Calculated properties

## SnGe2 (P-3m1), -0.5% biaxial strain in the (0001) plane
DFT-HSE06 results
cell volume per atom: 27 Å^3/atom

## TaW4 (I4/m, tetragonal)
DFT-PBEsol results
cell volume per atom: 16 Å^3/atom

## In2Al4P5As (P3m1, trigonal)
r2SCAN+D3(BJ) results
cell volume per atom: 22 Å^3/atom

## AsOCl (P4/nmm)
SevenNet-0+D3(BJ) (machine-learned potential) results
isotropic shear modulus μ (Hill approximation): 18.23 GPa
E_VRH: 47.30 GPa
C11: 145.1 GPa
C12: 106.5 GPa
C13: 10.81 GPa
C33: 15.55 GPa

## MnP-type WP, (010) plane strained biaxially by +1%
DFT-r2SCAN results
cell volume per atom: 15 Å^3/atom
expt.: unstrained WP (Pnma): volume 14.39 Å³/atom (diffraction)

## LiOsF6 (P312)
MACE-MPA-0 (machine-learned potential) results
remark: without LO-TO splitting
top zone-centre optical mode: 636 cm^-1

## TaRuAl (Imma, orthorhombic)
DFT-r2SCAN results
average DOS within approximately ±0.2 eV of the Fermi level: 1.016 states/eV per atom

## Mg2CdZn3S6 (P3m1, trigonal)
DFT (LDA) results
remark: doubtful: it includes the strain energy of another functional's geometry
formation enthalpy: -0.9 eV/atom

## HfTa2S4Se2 (P-3m1, trigonal)
rVV10 results
average DOS within approximately ±0.2 eV of the Fermi level: 0.500 states/eV per atom
isotropic shear modulus μ (Hill approximation): 26.81 GPa
E_VRH: 66.61 GPa
C11: 135.3 GPa
C12: 32.21 GPa
C13: 13.66 GPa

## Ca2V2O7 (C2/m, monoclinic)
DFT-HSE06 results
calculated band gap: 4.8 eV
expt.: Ca2V2O7 (P-1): band gap 2.67 eV (powder, UV-visible absorption edge)

## BeCd3S4 (P-43m, cubic), (001) plane strained biaxially by +0.5%
BLYP+D3(BJ) results
remark: without LO-TO splitting
top zone-centre optical mode: 481 cm^-1

## Ba3Sr2N2S2 (Cm, monoclinic)
DFT-HSE06 results
cell volume per atom: 28 Å^3/atom

## rhombohedral SrUO4
DFT-r2SCAN results
lowest optical phonon frequency at Γ (imaginary shown as negative): 125.8 cm^-1
mean high-frequency relative permittivity: 5.628
n_∞ (orientational average): 2.372
double refraction (n_e − n_o): -0.370

## Mg2NiCu (Fm-3m, cubic)
PET-OMAD-S (machine-learned potential) results
bulk modulus K: 83 GPa

## Zr2SnS3Se3 (P3m1, trigonal)
DFT-r2SCAN results
remark: doubtful: it includes the strain energy of another functional's geometry
formation enthalpy: -1.3 eV/atom

## Ti4IrAu (P4/mmm, tetragonal)
DFT-PBEsol results
a-axis lattice constant: 3.026 Å
c-axis lattice parameter: 10.34 Å
ρ_calc: 10.18 g/cm^3
mean NN distance: 2.724 Å

## ordered Rb0.5Li0.5Cl (P4/nmm, tetragonal), +1.6% uniaxial strain parallel to [001]
DFT-r2SCAN results
calculated band gap: 5.5 eV

## Rh3NiGa2 (P-3m1), +2.25% shear strain between [0001] and [11-20]
HISS results
average DOS within approximately ±0.2 eV of the Fermi level: 0.162 states/eV per atom
spin polarisation near the Fermi level: -17.12 %
largest local magnetic moment (spin contribution): 1.481 μB
strain energy: 2.057 meV per atom
shear stress σ_s: 2.267 GPa

## PbSnSSe (P2/m, monoclinic)
DFT-r2SCAN results
remark: without LO-TO splitting
top zone-centre optical mode: 204 cm^-1

## InAl3P2As2 (Amm2, orthorhombic), +3.6% uniaxial strain parallel to [100]
DFT (LDA) results
strain energy: 9.153 meV per atom
axial stress under uniaxial loading (tensile positive): 3.625 GPa

## HfSn2Se5Te (Cm, monoclinic)
mTASK results
average DOS within approximately ±0.2 eV of the Fermi level: 0.158 states/eV per atom

## FrNaHgS2 (I-4m2)
DFT-r2SCAN results
cell volume per atom: 29 Å^3/atom

## CrAu5 (Cmmm, orthorhombic), (001) plane strained biaxially by -2.25%
HSEsol results
cell volume per atom: 17 Å^3/atom

## CN (Pnnm, orthorhombic), (010) plane strained biaxially by +0.8%
RS-DDH results
calculated minimum vertical band gap: 6.109 eV